{"formula": "cubic MgBa3O", "sg": "Pm-3m", "case": "(001) plane strained biaxially by -2%", "xc": "r2SCAN", "density of states within about 0.2 eV of the Fermi energy [states/eV per atom]": 0.850, "E_strain [meV atom⁻¹]": 1.988, "mean in-plane stress σ∥ (positive = tensile) [GPa]": -0.547}
{"formula": "SrOsIrSe6", "sg": "P312", "xc": "PBEsol+SOC", "density of states within about 0.2 eV of the Fermi energy [states/eV per atom]": 0.600}
{"formula": "orthorhombic tungsten diphosphide (WP2)", "sg": "Cmc21", "case": "+6.75% [010]/[100] shear strain", "xc": "HSE06", "density of states within about 0.2 eV of the Fermi energy [states/eV per atom]": 0.136}
{"formula": "Hf3TaRh2", "sg": "P4/mmm", "xc": "PBEsol", "density of states within about 0.2 eV of the Fermi energy [states/eV per atom]": 0.653, "ħω_p (directional average) [eV]": 4.689, "intraband plasma frequency ωp (E ∥ ab) [eV]": 5.481, "intraband plasma energy for polarisation parallel to the c axis [eV]": 2.419, "ρ × λ (directional average) [10⁻¹⁶ Ω m²]": 11.54, "resistivity–mean free path product in the basal plane [10⁻¹⁶ Ω m²]": 8.459}
{"formula": "rhombohedral Sn4Ni2Pd", "sg": "R-3m", "case": "P = 12 GPa", "xc": "BLYP", "density of states within about 0.2 eV of the Fermi energy [states/eV per atom]": 0.312}
{"formula": "orthorhombic MgAgSr2", "sg": "Amm2", "case": "using the Sr2AgZn cell parameters", "xc": "BEEF-vdW", "density of states within about 0.2 eV of the Fermi energy [states/eV per atom]": 0.753, "mean magnitude of the group velocity on the Fermi surface [10⁵ m/s]": 4.163}
{"formula": "orthorhombic ZnCoZr", "sg": "Imma", "xc": "PBEsol+U", "density of states within about 0.2 eV of the Fermi energy [states/eV per atom]": 1.097}
{"formula": "L1₂-ordered AgPt3", "case": "uniaxial strain ε = +1.6% along [001]", "xc": "WC", "density of states within about 0.2 eV of the Fermi energy [states/eV per atom]": 0.943, "mean magnitude of the group velocity on the Fermi surface [10⁵ m/s]": 4.184}
{"formula": "MgTiRuIr", "sg": "F-43m", "xc": "LDA+SOC", "density of states within about 0.2 eV of the Fermi energy [states/eV per atom]": 0.728, "mean magnitude of the group velocity on the Fermi surface [10⁵ m/s]": 4.101}
{"formula": "Sc2PtCuAl4", "sg": "Amm2", "xc": "HSE06", "density of states within about 0.2 eV of the Fermi energy [states/eV per atom]": 0.221}
{"formula": "tetragonal Ru2WSi", "sg": "P4/mmm", "xc": "PBEsol", "density of states within about 0.2 eV of the Fermi energy [states/eV per atom]": 0.574, "mean magnitude of the group velocity on the Fermi surface [10⁵ m/s]": 5.295, "G_VRH [GPa]": 153.4, "isotropic Young's modulus in the Voigt–Reuss–Hill (VRH) scheme [GPa]": 395.4, "C11 [GPa]": 565.4, "C12 [GPa]": 137.7}
{"formula": "tetragonal Mg2RuSc2", "sg": "I4/mmm", "xc": "r2SCAN+SOC", "density of states within about 0.2 eV of the Fermi energy [states/eV per atom]": 0.436}
{"formula": "Ba2AgCuS4", "sg": "P4/mmm", "xc": "r2SCAN+rVV10", "density of states within about 0.2 eV of the Fermi energy [states/eV per atom]": 0.337}
{"formula": "hexagonal lutetium monotelluride (LuTe)", "sg": "P-6m2", "case": "using the ZrTe cell parameters", "xc": "SCAN", "density of states within about 0.2 eV of the Fermi energy [states/eV per atom]": 0.892, "mean magnitude of the group velocity on the Fermi surface [10⁵ m/s]": 4.103}
{"formula": "Cu5Ag3", "sg": "Amm2", "xc": "r2SCAN+rVV10+SOC", "density of states within about 0.2 eV of the Fermi energy [states/eV per atom]": 0.310}
{"formula": "Ta3RuN4", "sg": "P-6m2", "xc": "HSE06", "density of states within about 0.2 eV of the Fermi energy [states/eV per atom]": 0.310}
{"formula": "Y2LiSb4", "sg": "P-4m2", "xc": "HSE06", "density of states within about 0.2 eV of the Fermi energy [states/eV per atom]": 0.323}
{"formula": "tetragonal Zn3PdNi2", "sg": "P4/mmm", "case": "using the Rh2PdZn3 cell parameters", "xc": "optPBE-vdW", "density of states within about 0.2 eV of the Fermi energy [states/eV per atom]": 0.554}
{"formula": "MoNi3", "sg": "P63/mmc", "xc": "r2SCAN+rVV10", "density of states within about 0.2 eV of the Fermi energy [states/eV per atom]": 0.965}
{"formula": "monoclinic NbTa2CN2", "sg": "Pm", "case": "+4.5% [100]/[010] shear strain", "xc": "PBEsol", "density of states within about 0.2 eV of the Fermi energy [states/eV per atom]": 0.231, "E_strain [meV atom⁻¹]": 11.10, "σ_shear [GPa]": 6.882}
{"formula": "monoclinic Ti3S4Se2", "sg": "Cm", "xc": "vdW-DF-cx", "density of states within about 0.2 eV of the Fermi energy [states/eV per atom]": 0.206}
{"formula": "orthorhombic cobalt monosilicide (CoSi)", "sg": "Pnma", "case": "uniaxial strain ε = +1% along [010]", "xc": "HSE06", "density of states within about 0.2 eV of the Fermi energy [states/eV per atom]": 0.181}
{"formula": "FeRhPt4", "sg": "Amm2", "xc": "vdW-DF-C09", "density of states within about 0.2 eV of the Fermi energy [states/eV per atom]": 1.229, "electron spin polarization in an energy window around EF [%]": 16.83, "largest on-site spin moment [μ_B]": 3.178}
{"formula": "orthorhombic iron monoboride (FeB)", "sg": "Pnma", "case": "using the VB cell parameters", "xc": "PBEsol", "density of states within about 0.2 eV of the Fermi energy [states/eV per atom]": 0.954, "electron spin polarization in an energy window around EF [%]": -40.77, "largest on-site spin moment [μ_B]": 1.634, "experiment": "unstrained FeB (Pnma): ordered moment 1.1 μB (for Fe, 4 K, magnetisation)"}